First-principles data

LaAgSe2 (space group P2_12_12_1) by PBEsol => ΔE_f -1.2 eV atom⁻¹
cubic perovskite BaTiO3, -3% uniaxial deformation along [111] by PBEsol => energy relative to the unstrained structure 11.45 meV/atom, uniaxial stress (tension positive) -9.840 GPa
Na2CuSi2O6 (space group P2_1/c) by SevenNet-0 (machine-learned potential) => volume per atom 13 Å3/atom
AlB2As3 (space group P3m1), biaxially strained by +1.6% in the (0001) plane by rVV10 => density of states within about 0.4 eV of the Fermi energy 0.235 states/eV per atom, energy relative to the unstrained structure 7.571 meV/atom, mean in-plane stress (negative in compression) 4.015 GPa
TiTaW2 (space group P-3m1), -1% uniaxial deformation along [11-20] by PET-OMAD-S (machine-learned potential) => energy relative to the unstrained structure 0.699 meV/atom, uniaxial stress (tension positive) -1.377 GPa
Sn4Se5S3 (space group Cm), -1% uniaxial deformation along [100] by HSE06@PBE => calculated energy band gap 1.0 eV
FeB-type TiSi (space group Pnma) by SevenNet-l3i5 (machine-learned potential) => volume per atom 15 Å3/atom
Cs2AgScCl6 (space group Fm-3m) by PBE0 => calculated direct band gap 5.666 eV
Zn4S3O (space group Cm), biaxially strained by -2.4% in the (010) plane by HSE06@PBE => calculated energy band gap 2.0 eV
MoTiN2 (space group P-6m2) by PBE => volume per atom 10 Å3/atom
cubic AlP, cell parameters taken from GaP by HSE06@PBE => calculated energy band gap 2.3 eV; vs experiment: unstrained AlP (zincblende, F-43m): band gap 2.45 eV (298 K, indirect)
CoNiSi2 (space group P2_1) by PBEsol => volume per atom 11 Å3/atom
Mg3Y2As4 (space group P-43m) by PBE => hole effective mass m_h* harmonically averaged over directions 0.488 m_e, G_Hill 15.50 GPa, E_Hill 42.00 GPa, elastic stiffness coefficient c11 76.98 GPa, elastic stiffness coefficient c12 33.73 GPa
Sb (space group P4/mmm) by LDA (remark: doubtful: it includes the strain energy of another functional's geometry) => relative total energy (Pm-3m phase taken as zero) -5.25 meV/atom
Ba2ZrTiO6 (space group P4/mmm), +2.4% shear strain between [100] and [001] by optB88-vdW (remark: doubtful) => electron effective mass 0.71 m_e
InGaPAs (space group Cm) by PET-OMAD-S (machine-learned potential) => volume per atom 24 Å3/atom
Y2BAlN4 (space group Pmm2) by LDA => volume per atom 12 Å3/atom
TiNb2N3 (space group C2/m), Immm ordering by PW91 => density of states within about 0.4 eV of the Fermi energy 0.455 states/eV per atom
delafossite ScAgO2 (space group R-3m) by SevenNet-l3i5 (machine-learned potential) => volume per atom 14 Å3/atom
Nb2AsP (space group Pc), +1% uniaxial deformation along [010] by PBE => calculated energy band gap 0.0 eV
PbAl2HfO6 (space group P4/mmm), at 2 GPa by PBEsol => volume per atom 10 Å3/atom
MgZnO2 (space group Cm), +1% biaxial strain in the (100) plane by r2SCAN+rVV10 => calculated energy band gap 2.5 eV; vs experiment: MgZnO2 (alloy, P63mc): band gap 4.5 eV (film)
Pb2HfSnO6 (space group R3m) by HSE06@PBE => calculated energy band gap 4.5 eV
AlGa3O6 (space group Cm), biaxially strained by +0.75% in the (001) plane by PBEsol => volume per atom 10 Å3/atom